Task: estimate the rVV10 result for Cr2MoSe4Te2 (P3m1) (at 1.5 GPa) (remark: not the ground state; doubtful).
Answer: V/N 22 Å³/atom

Q: What does PET-OMat-S (machine-learned potential) give for intermetallic NbTa2Fe3 (P4/mmm, no. 123)?
A: The modulus of rigidity (Hill average) is 52.81 GPa, the Hill Young's modulus E_H is 145.5 GPa, the elastic stiffness c11 is 265.6 GPa, the elastic stiffness c12 is 165.0 GPa, the elastic stiffness c13 is 164.4 GPa and the elastic stiffness c33 is 267.9 GPa.

Q: What does rev-vdW-DF2 give for Sb2As2Te3 (Pm) (at 6 GPa) (remark: doubtful)?
A: The mean density of states in a window of roughly ±0.4 eV centred on E_F is 0.228 states/eV per atom.

Task: estimate the PBEsol result for Gd2Pd6In (P-3m1) (-0.75% uniaxial strain along [0001]).
Answer: spin polarization near the Fermi level -3.02 %, maximum spin magnetic moment on a single atom 6.975 μB, energy difference ΔE with respect to the unstrained lattice 0.241 meV per atom and uniaxial normal stress (compression negative) -0.596 GPa

Q: What does HISS give for Co5Al7 (Amm2) (+3% shear strain between [100] and [010]) (remark: doubtful: the cells may be in different spin or electronic states, so their differences needn't come from the stated change)?
A: The mean density of states in a window of roughly ±0.4 eV centred on E_F is 0.224 states/eV per atom, the spin polarization near the Fermi level is -13.38 % and the maximum spin magnetic moment on a single atom is 1.616 μB.

Task: estimate the PBEsol result for intermetallic YbMn2Ga2 (I4/mmm, no. 139) (remark: not the ground state; without LO-TO splitting).
Answer: highest optical phonon frequency at Γ 259 cm-1

As measured, GeHfTe4 (Cmc21) at ambient pressure has a volume of 29.03 Å³/atom (290 K, diffraction).
Task: estimate the r²SCAN+rVV10 result for GeHfTe4 (Cmc2_1, no. 36) (1.5 GPa).
Answer: V/N 28 Å³/atom

As measured, CdTe (F-43m) has a Poisson's ratio of 0.4. As measured, CdTe (zincblende, F-43m) has a longitudinal speed of sound of 3.35 km/s, a transverse speed of sound of 1.7 km/s (300 K) and a Debye temperature of 160 K (calorimetric, low-temperature limit).
Task: estimate the WC result for hexagonal cadmium(II) telluride.
Answer: elastic stiffness c33 72.11 GPa, elastic stiffness c44 11.65 GPa, Poisson's ratio from the Hill-averaged bulk and shear moduli 0.351, longitudinal sound velocity v_l (polycrystalline) 3.211 km s⁻¹, polycrystalline transverse sound velocity 1.538 km s⁻¹ and Debye temperature from elastic constants 159.1 K

Q: What does SevenNet-0 (machine-learned potential) give for BaBi2Al2O7 (barium bismuth aluminum oxide) (R32, no. 155) (-1% uniaxial strain parallel to [0001])?
A: The energy difference ΔE with respect to the unstrained lattice is 0.383 meV per atom and the uniaxial normal stress (compression negative) is -0.665 GPa.

Q: What does PBEsol give for C3Ca2HgN6 (C2/m, no. 12)?
A: The V/N is 14 Å³/atom.

Task: estimate the r²SCAN+rVV10 result for intermetallic HfMn2Ni9 (P4/mmm, no. 123) (+0.75% uniaxial strain parallel to [100]).
Answer: mean density of states in a window of roughly ±0.4 eV centred on E_F 0.594 states/eV per atom, spin polarization near the Fermi level -26.15 % and maximum spin magnetic moment on a single atom 3.701 μB

Task: estimate the PBEsol result for AgNi2AlTe4 (I-42m) (on the lattice of AgZn2AlTe4).
Answer: bulk modulus B_0 35 GPa

Task: estimate the PBEsol result for intermetallic UHg2 (P6/mmm, no. 191) ((0001) in-plane biaxial strain of +3.6%).
Answer: lowest optical-branch frequency at the BZ center (negative for an imaginary mode) 48.68 cm-1

Q: What does r²SCANh give for CaCrO4 (calcium chromate(VI)) (Imma, no. 74)?
A: The calculated E_gap is 3.5 eV.

Task: estimate the GAM result for Hf6AlGa2N3 (hafnium aluminum gallium nitride) (C2/m, no. 12).
Answer: mean density of states in a window of roughly ±0.4 eV centred on E_F 0.357 states/eV per atom

Q: What does BEEF-vdW give for intermetallic CoCu2Sn4 (C2/m, no. 12)?
A: The calculated E_gap is 0.0 eV.